We ran PySCF (PBE-D3) on the (HF)₂(HCl)₃ structure and found that its binding per molecule is 24.2 kJ/mol, its share of the interaction beyond pairs is 44.1 % and its hold on the loosest molecule is 58.5 kJ/mol.
When hexagonal InMg₂ (No. 189) is calculated with r2SCAN, the volume is 22.5 Å³ per atom.
When tetragonal AlNaK₄S₄ (No. 82) is calculated with PBE, the volume is 29.8 Å³ per atom.
When rhombohedral Ga₇ZnTe₈ (No. 160) is calculated with r2SCAN, the energy of formation is -0.34 eV per atom.
We ran r²SCAN+rVV10 on orthorhombic Bi₂ZnCa₂ (No. 36) and found that its net moment is 0.00 μB per atom.
We ran r2SCAN on tetragonal Fe₂LaP₂ (No. 139) and found that its density is 6.14 g/cm³, its energy above competing phases is 7 meV/atom, its cohesive energy is 4.92 eV/atom and its states at Fermi level is 0.43 per eV per atom.
When the iridium Σ5(310) tilt boundary with calcium as a segregated impurity is calculated with our DFT code (PBE), the boundary energy is -0.079 J/m², the segregation energy is -2.42 eV per solute, the segregation energy of the least bound solute is -2.42 eV and the boundary expansion is 1.16 Å.
We ran r2SCAN on orthorhombic NaCN₂H (No. 57) and found that its volume is 11.6 Å³ per atom. When it is measured, the volume is 11.86 Å³/atom (diffraction).
When tetragonal BeCaO₂ (No. 122) is calculated with r2SCAN, the density is 3.33 g/cm³, the energy above competing phases is 186 meV/atom and the cohesive energy is 5.80 eV/atom.
We ran r²SCAN+rVV10 on tetragonal ZrPSe (No. 139) and found that its density is 6.08 g/cm³, its cohesive energy is 5.27 eV/atom and its states at Fermi level is 0.566 per eV per atom.
We ran r²SCAN+rVV10 on the (0001) surface of Ra2RuH6 (P63mc) and found that its surface energy is 0.41 J/m².
We ran r2SCAN on Ba2CaH6 (I4/mmm) and found that its volume is 16.8 Å³ per atom.
When GaN: GaN with 1 C added and 2 N removed, in charge state −1, structure 9bb07c is calculated with our DFT code (PBEsol), the energy from the start is -4.40 eV.
We ran PBE on BaTaN2 (P4/nmm) and found that its volume is 17.4 Å³ per atom.
We ran r2SCAN on rhombohedral Fe₂Pr₅B₆ (No. 166) (remark: 4f moments left out) and found that its net moment is 0.00 μB per atom.
We ran r²SCAN+U on monoclinic Co₂LiO₄ (No. 10) and found that its energy of formation is -1.36 eV per atom.
When ReGa2Ge (P42/mnm) is calculated with r2SCAN, the energy of formation is -0.08 eV per atom.
When trigonal ScZn₂O₂N (No. 164) is calculated with HSE06+D3, the volume is 11.5 Å³ per atom.
When the orthorhombic Pt₄PdMg₃ (010) surface (No. 55) is calculated with r2SCAN, the surface energy is 1.63 J/m².
We ran r2SCAN on monoclinic PtIr₂Rh₂ (No. 12) and found that its net moment is 0.00 μB per atom.
When the (010) surface of CoB (Cmcm) (no spin) is calculated with r2SCAN, the surface energy is 2.80 J/m².
We ran r2SCAN on hcp Y (P63/mmc) (no spin) and found that its volume is 33.5 Å³ per atom. In experiments on Y (P63/mmc), the volume is 33.79 Å³/atom (diffraction).
We ran r2SCAN on orthorhombic AlAsO₄ (No. 63) and found that its energy of formation is -2.14 eV per atom. Measurements on AlAsO4 (P3121) find a formation enthalpy of -1431.1 kJ/mol (298.15 K).
We ran VASP (PBEsol with hybrid band edges) on AlAs with 20% InAs, doped with 10^19.15 cm⁻³ Cd and 10^18.7 cm⁻³ Te, grown at 900 °C with anion share 0.73 (remark: in holes, at the solubility limit) and found that its log10 of the doping limit per cm³ is 17.79.